{"compound": "Ge3N4", "space_group": "P31c", "method": "DFT (LDA)", "volume [Å³ per atom]": 12}
{"compound": "orthorhombic GaAl2P3", "space_group": "Imm2, orthorhombic", "method": "DFT-PBEsol", "volume [Å³ per atom]": 20}
{"compound": "CdO", "space_group": "P4/nmm", "method": "PBEsol+D3(BJ)", "volume [Å³ per atom]": 13, "measured": "CdO (Fm-3m): volume 12.94 Å³/atom (diffraction)"}
{"compound": "rhombohedral MgBi2TiO6", "space_group": "R3, rhombohedral", "system": "(0001) biaxial strain, ε = +1.6%", "method": "DFT (LDA)", "volume [Å³ per atom]": 12}
{"compound": "cubic SiGa", "space_group": "Fm-3m, cubic", "method": "PET-OMAD-S (machine-learned potential)", "volume [Å³ per atom]": 17}
{"compound": "CdZnSeTe", "space_group": "P3m1", "system": "-4.5% uniaxial strain along [1-100]", "method": "PET-MAD-S 1.6 (machine-learned potential)", "volume [Å³ per atom]": 28}
{"compound": "cubic WP", "space_group": "Fm-3m, cubic", "method": "DFT-PBE", "volume [Å³ per atom]": 15, "measured": "WP (Pnma): volume 14.39 Å³/atom (diffraction)"}
{"compound": "rock-salt BaS", "space_group": "Fm-3m", "method": "DFT-PBE", "volume [Å³ per atom]": 33, "measured": "volume 32.58 Å³/atom (diffraction)"}
{"compound": "monoclinic ordered MgS0.75Te0.25", "space_group": "Pm, monoclinic", "system": "uniaxially strained by +2.25% along [010]", "method": "PET-MAD-S 1.6 (machine-learned potential)", "volume [Å³ per atom]": 25}
{"compound": "monoclinic Y2O3", "space_group": "P2_1/m, monoclinic", "method": "MACE-MPA-0 (machine-learned potential)", "volume [Å³ per atom]": 14, "measured": "Y2O3 (Ia-3): volume 14.91 Å³/atom (diffraction)"}
{"compound": "4H-Au", "space_group": "P6_3/mmc, hexagonal", "method": "PET-MAD-S 1.6 (machine-learned potential)", "volume [Å³ per atom]": 18, "measured": "Au (Fm-3m): volume 16.88 Å³/atom (293 K, diffraction)"}
{"compound": "trigonal MoHfC2", "space_group": "P-3m1, trigonal", "method": "DFT-PBE", "volume [Å³ per atom]": 12}
{"compound": "trigonal ordered NbS0.75Se0.75Te0.5", "space_group": "P3m1, trigonal", "method": "rev-vdW-DF2", "volume [Å³ per atom]": 22}
{"compound": "Sb", "space_group": "Pm-3m", "method": "DFT-r2SCAN", "volume [Å³ per atom]": 29, "measured": "volume 31.55 Å³/atom (diffraction)"}
{"compound": "Mn2PdZn", "space_group": "P4/mmm", "method": "SevenNet-l3i5 (machine-learned potential)", "remark": "doubtful: it relaxed to a cell whose proportions differ from the given one's by over 8%", "volume [Å³ per atom]": 15}
{"compound": "Ge2ZrNbO6", "space_group": "P4/mmm", "method": "SevenNet-l3i5 (machine-learned potential)", "volume [Å³ per atom]": 14}